monoclinic In2O3 (C2/m) by B3PW91 => calculated lowest direct band-gap energy E_dir 2.410 eV [expt.: In2O3 (cubic bixbyite, Ia-3): band gap = 2.9 eV]
Mn3Al2Sn (Cmmm) by DFT-LDA => N(E) within ~0.2 eV of EF 0.568 states/eV per atom, spin polarization around the Fermi energy -36.11 %, max. atomic spin moment ms 2.646 μB
orthorhombic Tl2AgSb (Amm2) by DFT (r2SCAN) => N(E) within ~0.2 eV of EF 0.305 states/eV per atom, avg. Fermi velocity vF 7.967 10⁵ m/s
monoclinic C12H6Se6 (C2/c), at 6 GPa by HSE06+D3(BJ) (remark: doubtful: the cell isn't fully relaxed) => calculated lowest direct band-gap energy E_dir 1.362 eV
rock-salt ScN (Fm-3m), +1% biaxial strain in the (001) plane, other dimensions held by DFT (r2SCAN) => mean nearest-neighbour distance 2.255 Å, minimum distance from N to its nearest neighbors 2.255 Å, longest N bond length in the first coordination shell 2.278 Å
tetragonal Cs4KCuO2Te (P4/mmm), on the lattice of Cs4KCuO2Se by DFT (r2SCAN) => mean nearest-neighbour distance 2.638 Å, ⟨d⟩ from the Te site to its 12 NNs 3.952 Å
monoclinic YZrFeGe2 (C2/m) by DFT (PBEsol) => calculated bandgap energy 0.0 eV
orthorhombic C4H6N2Te2Ge (Pmmn) by r²SCAN+D3(BJ) (remark: without LO-TO splitting) => highest-frequency Γ mode without LO–TO splitting 3160 cm⁻¹